Computed values

Formula; Symmetry; Case; Method; Remark; Calculated band gap [eV]; lab value
ordered Sc0.5In0.5N (11-20) surface; P3m1; 3.6 Å thick layer; HSE06; -; 2.36; -
ordered Bi2S1.5Se1.5; Pmc2_1; -; HSEsol; -; 1.54; -
hexagonal La2O3 (10-11) surface; P-3m1; 8.9 Å thick layer; LDA; -; 1.44; bulk La2O3 (P-3m1): band gap = 5.5 eV (optical edge)
TiRh5Ga4; P4/mmm; (110) surface, 8.3 Å film; HSE06; -; 0.00; -
Cu2 Ge1 Hf2 Sb2 Si1; P-4m2; -; r²SCAN; -; 0.00; -
GeC; P-6m2; (11-20) surface, 8.0 Å film; HISS; -; 0.00; -
LiCdTi2Al2Ga2; Fmm2; -; PBEsol; -; 0.00; -
La2 Mg1 Y1 (100) surface; I-4m2; 7.4 Å thick layer; PBEsol; -; 0.00; -
As1 Pt1 Sr1; -; slab cut parallel to the (11-20) plane, around 11 Å in thickness, indices relative to the ordered structure's axes; MS1; -; 0.00; -
Bi1 Co1 Cu1 In1 (010) surface; Pmc2_1; 16.4 Å thick layer; HSE06; -; 0.00; -
C1 Ge3 Sn2 (11-20) surface; P3m1; 3.9 Å thick layer; HSE06; -; 0.86; -
Hf5C4N; C2/m; (100) surface, 18.7 Å film; HSE06; -; 0.00; -
In1 N1 O1 Zn1 (010) surface; Pmc2_1; 5.8 Å thick layer; evGW0@r2SCAN; doubtful: the cells may differ in a second way, such as a distortion that only some of them made, so their differences needn't come from the stated change; 2.72; -
La2 Mg2 N2 O1 S1; Pm; -; HSE06; -; 1.64; -
Al1 Ga2 O6 Sc1; R3; -; r²SCAN; -; 4.44; -
F3 In1 Tl1 (010) surface; C2/m; 6.5 Å thick layer; PBEsol; -; 1.73; -
Ca3Ag2Zn; Cmmm; (100) surface, 12.8 Å film; LDA; -; 0.00; -
C1 N3 Nb2 Ta2 (11-20) surface; P-3m1; 4.6 Å thick layer; TASK; -; 0.00; -
Ag1 Hf1 Sc1 (001) surface; Pnma; 12.1 Å thick layer; PBEsol; -; 0.00; -
Cl6 Cs1 V1; C2/m; -; HSE06; -; 2.06; -
D019 Co3Pt; P63/mmc; -; HSEsol; -; 0.00; -
La4Ni6Pt2SiGe7; I-42m; -; HSE06; -; 0.00; -
Al2 Ba3 Ge1 Si1; Imm2; -; HSE06; -; 0.00; -
Hg1 Se1 (001) surface; Pmmn; 12.8 Å thick layer; PBEsol; -; 0.00; bulk Hg1 Se1 (F-43m): band gap = 0.0 eV (zero-gap material)
Al3 Co2 Pt1; -; slab cut parallel to the (110) plane, approximately 8 Å thick, indexed in the ordered unit cell, with Ga on the outermost Al sites; r²SCAN; -; 0.00; -
Cs2K2HgSb2; R-3m; (11-20) surface, 15.2 Å film; HSE06; -; 1.03; -
La2 Sc1 Y1 (11-20) surface; R3m; 7.0 Å thick layer; BLYP; -; 0.00; -
Ba1 Ge1 Pd2; R-3m; -; HSE06; -; 0.00; -
As3 P1 Pt2 Rb8; Cm; -; WC; -; 0.00; -
Al5 Ru6 W1 (010) surface; Cmmm; 12.7 Å thick layer; WC; -; 0.00; -
Al1 Fe5 V4 (110) surface; P4/mmm; 4.0 Å thick layer; r²SCAN; doubtful; 0.00; -
Cu1 Mg1 P1 (10-10) surface; P6_3mc; 13.7 Å thick layer; PBEsol; -; 0.00; -